Calculations on K3Cl2Br in P-3m1, trigonal (+1% biaxial strain in the (0001) plane) with CHGNet 0.3.0 (machine-learned potential) (remark: without LO-TO splitting) yield an ω_max(Γ) of 102 cm-1. Experiment gives AgGaO2 (3-layer polytype, R-3m) a highest zone-centre phonon of 674 cm⁻¹ (powder, Raman). Calculations on 2H-AgGaO2 in P63/mmc with PET-MAD-S 1.6+D3(BJ) (machine-learned potential) (remark: without LO-TO splitting) yield an ω_max(Γ) of 687 cm-1. With PET-OMAD-S (machine-learned potential), we obtain for AgAs in P63/mmc (remark: without LO-TO splitting) an ω_max(Γ) of 190 cm-1. Calculations on AlPt3 in Pm-3m with r2SCAN (remark: without LO-TO splitting) yield an ω_max(Γ) of 214 cm-1. Calculations on AgIrMoTa in Pmm2, orthorhombic with PET-OMat-S (machine-learned potential) (remark: without LO-TO splitting) yield an ω_max(Γ) of 223 cm-1. Calculations on MgPbS2 in P4/mmm with PET-OMat-S (machine-learned potential) (remark: without LO-TO splitting) yield an ω_max(Γ) of 195 cm-1. Calculations on LaRu3Si2 in P6/mmm with MACE-MPA-0 (machine-learned potential) (remark: without LO-TO splitting) yield an ω_max(Γ) of 377 cm-1. Calculations on SnGe5Te6 in Pm, monoclinic with PET-MAD-S 1.6 (machine-learned potential) (remark: without LO-TO splitting) yield an ω_max(Γ) of 161 cm-1.